Computed values

hexagonal antiperovskite Ba3SbN in P6_3/mmc by r2SCAN+rVV10 (remark: without LO-TO splitting) => highest zone-center phonon frequency 453 cm-1
trigonal ZrP2O6F2 in P-3m1 by r2SCAN+rVV10 (remark: without LO-TO splitting) => highest zone-center phonon frequency 1154 cm-1
orthorhombic AlBaF5 in P2_12_12_1 by r²SCAN (remark: without LO-TO splitting) => highest zone-center phonon frequency 703 cm-1
orthorhombic Zr2NaN3 in Immm by r²SCAN (remark: without LO-TO splitting) => highest zone-center phonon frequency 624 cm-1
monoclinic V2HgO6 in C2/m by r²SCAN (remark: without LO-TO splitting) => highest zone-center phonon frequency 978 cm-1
rhombohedral Th2Na2P3F in R3m by r²SCAN (remark: without LO-TO splitting) => highest zone-center phonon frequency 363 cm-1
rhombohedral Cd2P2Se6 in R-3 by r2SCAN+rVV10 (remark: without LO-TO splitting) => highest zone-center phonon frequency 461 cm-1
orthorhombic TiSr2BaO5 in Immm by r²SCAN (remark: without LO-TO splitting) => highest zone-center phonon frequency 589 cm-1
tetragonal SrRa2Br6 in I4/mmm by r2SCAN+rVV10 (remark: without LO-TO splitting) => highest zone-center phonon frequency 137 cm-1
monoclinic TaTlBr6 in C2/c by r2SCAN+rVV10 (remark: without LO-TO splitting) => highest zone-center phonon frequency 242 cm-1
rhombohedral InSbF6 in R-3 by r²SCAN (remark: without LO-TO splitting) => highest zone-center phonon frequency 539 cm-1
rhombohedral InLi3Te2I2 in R-3m by r2SCAN+rVV10 (remark: without LO-TO splitting) => highest zone-center phonon frequency 308 cm-1
cubic YTl2LiF6 in Fm-3m by HSE06 (remark: without LO-TO splitting) => highest zone-center phonon frequency 469 cm-1
tetragonal GeO2 in I-42d by r²SCAN (remark: without LO-TO splitting) => highest zone-center phonon frequency 937 cm-1; vs lab value: GeO2 (rutile-type, P42/mnm): highest zone-centre phonon 873 cm⁻¹ (300 K, micro-Raman spectroscopy)
Na7TaAs4 in P-43m by r2SCAN+rVV10 (remark: without LO-TO splitting) => highest zone-center phonon frequency 265 cm-1
tetragonal ordered Mg0.2Hg0.4Cd0.4Te in I-4m2 by r²SCAN (remark: without LO-TO splitting) => highest zone-center phonon frequency 264 cm-1
monoclinic TaAgO3 in Cc by r²SCAN (remark: without LO-TO splitting) => highest zone-center phonon frequency 828 cm-1
monoclinic Zr5Ba5Ge2S19 in P2_1/m by r2SCAN+rVV10 (remark: without LO-TO splitting) => highest zone-center phonon frequency 442 cm-1
monoclinic MoRb2Cs2O5 in C2 by r²SCAN (remark: without LO-TO splitting) => highest zone-center phonon frequency 794 cm-1
tetragonal AgLuS2 in I4_1md by r2SCAN+rVV10 (remark: without LO-TO splitting) => highest zone-center phonon frequency 301 cm-1
monoclinic KAuI4O12 in C2 by r²SCAN (remark: without LO-TO splitting) => highest zone-center phonon frequency 816 cm-1
A-type Pr2O3 in P-3m1 by r²SCAN (remark: without LO-TO splitting) => highest zone-center phonon frequency 455 cm-1; vs lab value: highest zone-centre phonon 413 cm⁻¹ (single crystal, Raman spectroscopy)
orthorhombic MoO3·H2O in Cmc2_1 by r2SCAN+rVV10 (remark: without LO-TO splitting) => highest zone-center phonon frequency 3477 cm-1
cubic HfTl2F6 in F-43m by r²SCAN (remark: without LO-TO splitting) => highest zone-center phonon frequency 603 cm-1